When Cl6SnSrTl2 (R3, rhombohedral) is calculated with hybrid DFT (HSE06), the calculated widest band gap in the vicinity of the Fermi level is 4.321 eV and the calculated occupied-unoccupied gap is 4.321 eV.
We ran DFT (PBEsol) on Si substituting for Al (site 2 of 3) in MnAl6 (Cmcm) (2.78% Si) and found that its near-Fermi-level density of states (DOS, window half-width ≈ 0.4 eV) is 0.330 states/eV per atom.
When P substituting for Ge in α-cristobalite GeO2 (P41212) (1 in 8) is calculated with hybrid DFT (HSE06), the calculated widest band gap in the vicinity of the Fermi level is 5.111 eV and the calculated occupied-unoccupied gap is 0.000 eV. In experiments on undoped GeO2 (rutile, P42/mnm), the band gap is 4.68 eV (10 K, optical absorption).
When Ba5Mg4In4 (C2/m) is calculated with AM05, the near-Fermi-level density of states (DOS, window half-width ≈ 0.4 eV) is 0.811 states/eV per atom.
We ran r²SCAN+rVV10 on a (100)-oriented ordered Cs0.5Li0.5I surface (P4/nmm, tetragonal) (slab thickness = 11.0 Å) and found that its electron affinity (EA) is 1.55 eV.
When a (11-20)-oriented BiCaI6K surface (P312, trigonal) (slab thickness = 11.8 Å) is calculated with HSE12s, the E_vac − E_VBM is 6.87 eV.
When In8Ga4Sb9P3 (Fmm2) is calculated with DFT (r2SCAN), the E_mix (ref. In2GaP3 and In2GaSb3, both P-4m2) is 24.99 meV atom⁻¹.
When the Si_Ga defect (9-fold site) in GaMg2 (P31c, trigonal) (1/18 substitution) is calculated with DFT (PBEsol) (remark: doubtful: the cells may differ in a second way, such as a distortion that only some of them made, so their differences needn't come from the stated change), the substitution energy E_sub is 0.29 eV.
When the neutral V_C defect in CHf4N4Zr (I4mm, tetragonal) (calculated in a cell of 50 atoms) is calculated with DFT (PBEsol), the near-Fermi-level density of states (DOS, window half-width ≈ 0.4 eV) is 0.281 states/eV per atom.
We ran DFT (r2SCAN) on the neutral V_Sr defect in O6SrTa3 (R3m, rhombohedral) (calculated in a cell of 50 atoms) and found that its average nearest-neighbor outward relaxation at the defect site is -0.297 Å and its greatest distance moved by any host atom is 1.060 Å.
When As14Be2Te19 (P1) (far pair) is calculated with DFT-LDA (remark: doubtful: it includes the strain energy of another functional's geometry), the pair interaction energy (negative = attractive) is -1.003 eV.
We ran DFT (r2SCAN) on F substituting for O (next to 2 Y) in BaY2O4 (Cmcm) (1 in 16) and found that its lattice parameter a is 3.421 Å, its length of lattice vector b is 11.32 Å, its cell length c is 11.44 Å, its average nearest-neighbor distance at the 2-coordinate dopant site is 2.340 Å and its relative variation of the volume per atom is 0.054 %.
When the neutral V_Na defect (site 2 of 2) in MnNa2Se4Sn (I-4, tetragonal) (calculated in a cell of 32 atoms) is calculated with DFT (PBEsol), the calculated widest band gap in the vicinity of the Fermi level is 0.651 eV and the calculated occupied-unoccupied gap is 0.000 eV.
We ran DFT (r2SCAN) on LiMg3Rh4Zn4 (Cm, monoclinic) and found that its average bond length from Mg to its 14 closest atoms is 2.843 Å and its average bond length from Li to its 14 closest atoms is 2.819 Å.
We ran hybrid DFT (HSE06) on a (010)-oriented HgISbTe surface (Cm, monoclinic) (slab thickness = 6.4 Å) and found that its avg. NN distance r_NN is 2.755 Å, its film thickness measured between the outermost atomic centers is 4.775 Å and its smallest interatomic separation is 2.699 Å.
When the neutral V_Ga defect (site 1 of 6) in As2Ga6InP5 (R3m, rhombohedral) (calculated in a cell of 42 atoms) is calculated with DFT (r2SCAN), the average nearest-neighbor outward relaxation at the defect site is -0.042 Å and the greatest distance moved by any host atom is 0.165 Å.